Calculated properties

Compound, Symmetry, System, Functional, Cell volume per atom [Å^3/atom], lab value
CdHgSeTe, "Pm, no. 6", -, BEEF-vdW, 34.5, -
zinc-blende MgSe, F-43m, -, optB88-vdW, 27.1, -
Hg₂Ge₂P₃As, "C2, no. 5", -, LDA, 22.2, -
PtTe₃, "P4/mmm, no. 123", -, PBEsol, 25.2, -
Sc₂Te₂Se, "Cc, no. 9", -, r²SCAN, 28.4, -
CaAgGaAl₂, "I4mm, no. 107", -, PET-OMat-S (machine-learned potential), 20.4, -
W₃MoCo₂, "Fmm2, no. 42", -, r²SCAN, 13.9, -
Cr2Ta2C3, C2/m, -, SevenNet-l3i5 (machine-learned potential), 10.9, -
Ca₆SSe₅, "C2/m, no. 12", -, r²SCAN, 25.6, -
stannite Cu₂CdSiTe₄, "I4̄2m, no. 121", +1.5% biaxial strain in the (001) plane, HSE06, 28.6, -
La₆Al₂CO, "Fm3̄m, no. 225", -, mBEEF, 26.6, -
TiNbMoCu, F-43m, -1% biaxial strain in the (001) plane, PBEsol, 15.1, -
KTlSe2, I4/mcm, -, r²SCAN, 29.6, -
Al₃PAsSb, "Cm, no. 8", -, PET-OMAD-S (machine-learned potential), 23.8, -
Ga₃AlP₃N, "Pmm2, no. 25", -, HSEsol, 17.2, -
Si2Al, P4/mmm, -, rev-vdW-DF2, 15.9, -
In₅NAs₃Sb, "R3m, no. 160", at 2 GPa, BEEF-vdW, 27.5, -
LiZrNO, "Pmmn, no. 59", -, r²SCAN, 10.9, -
Rb2ZrClI5, I4mm, -, r²SCAN, 42.5, -
Cd₃Hg₂Zn₃S₈, "P3m1, no. 156", at 1.5 GPa, r2SCAN+SOC, 22.7, -
LuScIn₄S₈, "C2/m, no. 12", -1% biaxial strain in the (010) plane, r2SCAN+SOC, 23.7, -
2H-tantalum diselenide, "P6₃/mmc, no. 194", -, r2SCAN+D3(BJ)-ATM, 22.5, volume 21.58 Å³/atom (diffraction)
Ge₃Si₃C₂, "Pmm2, no. 25", at 3 GPa, GFN1-xTB (tight binding), 16.7, -
NbPd, P4/nmm, -, r2SCAN+SOC, 16.5, -
layered hexagonal MgMoN₂, -, -, vdW-DF, 10.2, "volume 9.68 Å³/atom (298 K, diffraction)"
Zn₂GeSiN₄, "I4̄, no. 82", -2% biaxial strain in the (001) plane, PET-MAD-S 1.6 (machine-learned potential), 10.6, -
GePb₂Te₃, "P3̄m1, no. 164", -, HSE06, 31.7, -
cubic antiperovskite Ca3GeO, Pm-3m, +1.5% uniaxial strain along [001], HSE06, 21.2, unstrained Ca3GeO (Pm-3m): volume 21.14 Å³/atom (diffraction)
Pd2Tl3, P-3m1, -, HSE06, 22.3, -
AlPS4, I-4, -1% biaxial strain in the (001) plane, PET-OMAD-S (machine-learned potential), 21.8, unstrained AlPS4 (P222): volume 23.99 Å³/atom (diffraction)
Ta₂RhNiCu₂Al₂, "P4̄m2, no. 115", -, r2SCAN+rVV10, 13.8, -
SrAg₂Se₂, "P3̄m1, no. 164", -, optB88-vdW, 25.0, -